{"formula": "ThBrCl", "sg": "No. 11", "case": "I_Br, 1 out of 8", "xc": "HSE06+D3(BJ)", "substitution energy [eV]": 0.50}
{"formula": "ordered Sn0.25Si0.75", "sg": "No. 6", "case": "Sb_Sn (site 3 of 3), 1 out of 6", "xc": "HSE", "density of states within about 0.4 eV of the Fermi level [states/eV per atom]": 0.180}
{"formula": "MgPt6Pd", "sg": "No. 225", "xc": "HSE", "density of states within about 0.4 eV of the Fermi level [states/eV per atom]": 0.745}
{"formula": "ordered Ge0.4Si0.6", "sg": "No. 15", "case": "(110) surface, 4.7-Å-thick slab passivated with hydrogen", "xc": "HSE", "calculated smallest direct gap [eV]": 3.774}
{"formula": "TaW2Mo3", "sg": "No. 123", "case": "Sn_Ta, 1 out of 4", "xc": "HISS", "density of states within about 0.4 eV of the Fermi level [states/eV per atom]": 0.396}
{"formula": "ordered TiIn0.5Ga0.5", "sg": "No. 123", "case": "W_Ti, 1 out of 16", "xc": "GGA-PBEsol", "density of states within about 0.4 eV of the Fermi level [states/eV per atom]": 0.700}
{"formula": "BaMgSi", "sg": "No. 62", "xc": "r²SCAN", "volume [Å³/atom]": 27.8, "expt.": "BaMgSi (P4/nmm): volume = 27.88 Å³/atom (diffraction)"}
{"formula": "CsFeGaF6", "sg": "No. 149", "case": "neutral V_F, 27-atom host supercell", "xc": "CAM-B3LYP", "calculated gap between filled and empty levels [eV]": 2.673, "net spin moment of the cell [μB]": 11, "largest spin moment on one atom [μB]": 3.536}
{"formula": "Ta4V3", "sg": "No. 191", "case": "neutral v_V, 28-atom host supercell, V-rich regime", "xc": "PET-OMAD-S (machine-learned potential)", "defect formation energy [eV]": 2.51}
{"formula": "Ti4Ru5Sn", "sg": "P4/mmm", "xc": "GGA-PBEsol", "volume [Å³/atom]": 14.5}
{"formula": "γ-MoC", "sg": "P-6m2", "case": "Ag substituting for Mo, 1 in 18", "xc": "MS-B86bl", "density of states within about 0.4 eV of the Fermi level [states/eV per atom]": 0.288}
{"formula": "Mg3MoN4", "sg": "No. 12", "case": "(110) surface, 11.2 Å thick film", "xc": "DFT-LDA", "electron affinity [eV]": 3.03}
{"formula": "Fe5Pt4Pd", "sg": "No. 10", "xc": "EAM (force field)", "bulk modulus [GPa]": 206}
{"formula": "Ir2ZnGa", "sg": "P4/mmm", "case": "neutral Zn-on-Ga antisite, 32-atom cell, from the pure elements", "xc": "r²SCAN", "defect formation energy [eV]": 0.70}
{"formula": "Ra2TlTaO6", "sg": "No. 225", "case": "(110) surface, 12.0 Å thick film", "xc": "r²SCAN", "remark": "doubtful: the cell isn't fully relaxed", "surface energy [J/m2]": 1.13}
{"formula": "Nb2Sn", "sg": "No. 139", "case": "neutral V_Sn, 27-atom host supercell, Nb-rich regime", "xc": "r²SCAN", "defect formation energy [eV]": 3.00}